DFT-PBEsol predicts that HfBaN2 in R3m (remark: without LO-TO splitting) has a top optical phonon of 788 cm-1.
DFT-PBEsol gives antifluorite K2Se in Fm-3m a static permittivity of 6.1.
WC gives K2TaNbO6 in P4/mmm (remark: doubtful) a hole mass (harmonic mean over directions) of 1.441 m_e.
DFT-PBEsol gives rock-salt SrTe (+3% biaxial strain parallel to (001)) a computed smallest direct gap of 2.363 eV. As measured, unstrained SrTe (Fm-3m) has a smallest direct gap of 3.6 eV (optical spectroscopy).
DFT-PBEsol predicts that Pd2Si in P6_3/mmc (pressure: 16 GPa) has a lattice constant c of 5.352 Å, a density of 10.30 g/cm³, a mean distance to the nearest neighbour of 2.468 Å and a mean distance from the Pd site to its first shell of neighbours of 2.649 Å. As measured, Pd2Si (P-62m) at ambient pressure has a density of 9.59 g/cm³.
DFT-PBEsol predicts that MnVAs2Br2 in Pm (+3% shear strain between [010] and [001]) has a mean distance to the nearest neighbour of 2.435 Å, a shortest distance from As to its first shell of neighbours of 2.373 Å and a longest distance from As to its first shell of neighbours of 2.432 Å.
DFT-PBEsol gives WTa in R-3m a density of states within about 0.2 eV of the Fermi level of 1.098 states/eV per atom, a mean Fermi velocity of 5.071 10⁵ m/s and an energy relative to the Cmmm structure of 470.3 meV/atom.
PET-OMat-S (machine-learned potential) gives InAlGe in P63/mmc (remark: doubtful: it relaxed to a cell whose proportions differ from the given one's by over 8%) an energy of formation of 0.15 eV/atom.
DFT-PBEsol gives BiLiCl6 in R-3 (uniaxial strain ε = -1% along [0001]) a lowest optical phonon at the zone centre (negative if imaginary) of 67.50 cm⁻¹.
PW91 predicts that Bi2MnSr in I-4m2 has a largest spin moment on one atom of 3.810 μB. As measured, Bi2MnSr (I4/mmm) has an ordered moment of 3.75 μB (single crystal, for Mn, 10 K, single-crystal neutron diffraction).
DFT-PBE predicts that ferroelectric NbLiO3 in R3c has a volume of 10.9 Å³/atom. Experiment gives it a volume of 10.62 Å³/atom (293 K, diffraction).
rSCAN predicts that a sheet of GeBi2SeTe3 (remark: doubtful) has an electron affinity of 5.11 eV.